Calculated properties

According to HSE06+D3, PbSbO2I in Cmcm has a calculated band-gap energy of 2.40 eV. Experimentally, PbSbO2I (alloy, I4/mmm) has a band gap of 2.48 eV (UV/Vis diffuse reflectance).
At the DD-r2SCANH with spin-orbit coupling level, ordered CdTe₀.₇₅Se₀.₂₅ in I4̄2m, #121 shows a calculated band-gap energy of 1.55 eV.
According to r2SCAN, V5Sn in Cmmm has a calculated band-gap energy of 0.00 eV.
According to HSE06, Magnéli phase V₆O₁₁ has a calculated band-gap energy of 1.17 eV.
At the r2SCAN level, KCdAs in P4/nmm shows a calculated band-gap energy of 0.65 eV.
At the r2SCAN level, TaFe₄Ir in P3m1, #156 shows a calculated band-gap energy of 0.00 eV.
At the HSE06 level, matlockite lead fluorochloride shows a calculated band-gap energy of 4.52 eV. Experiment gives it a band gap of 5.2 eV (single crystal, reflection spectroscopy).
According to HSE06, PrPaO₄ in I4₁/amd, #141 (remark: 4f levels left out) has a calculated band-gap energy of 4.38 eV.
At the r2SCAN+U level, Ca₄MnO₅ in C2/m, #12 shows a calculated band-gap energy of 3.46 eV.
According to HSE06, Ag₃ZnF₆ in P2₁/c, #14 has a calculated band-gap energy of 1.65 eV.
According to G0W0 with spin-orbit coupling, Ge2P2S6 in R-3 has a calculated band-gap energy of 2.24 eV.
According to r2SCAN, CsZnAlF6 in Pnma has a calculated band-gap energy of 5.91 eV.
According to r2SCAN, gold in Fm3̄m, #225 (without spin polarization) has a calculated band-gap energy of 0.00 eV. Measurements on Au (Fm-3m) find a band gap of 0 eV (a metal, no gap).
According to r2SCAN, Ca₅Pt₂Sb in I4/mcm, #140 has a calculated band-gap energy of 0.00 eV.
According to r2SCAN+rVV10, PdZnIn in Pnma, #62 has a calculated band-gap energy of 0.00 eV.
At the r2SCAN level, ullmannite-type BiIrSe shows a calculated band-gap energy of 0.79 eV.
According to r2SCAN, La₃BiO₆ in P2₁/m, #11 has a calculated band-gap energy of 3.20 eV.
At the HSE06 level, trigonal GST-147 shows a calculated band-gap energy of 0.55 eV. Measurements on GeSb4Te7 (amorphous) find an optical gap of 0.5 eV (film, optical transmission).
According to HSE06+D3, MgBeTe₂ in I4̄2d, #122 has a calculated band-gap energy of 2.69 eV.
According to G0W0 with spin-orbit coupling, Ag₂BeSiS₄ in I4̄, #82 has a calculated band-gap energy of 3.60 eV.
At the HSE06 level, NaLiCO3 in P-62m shows a calculated band-gap energy of 6.32 eV.
At the rev-vdW-DF2 level, Ge₂Te₃ in P3̄1m, #162 shows a calculated band-gap energy of 0.00 eV.
At the HSE06 level, HgCdTeSe in Cc shows a calculated band-gap energy of 0.66 eV.
According to HSE06+D3, Mg₂In₂Se₄S in P3̄m1, #164 has a calculated band-gap energy of 1.79 eV.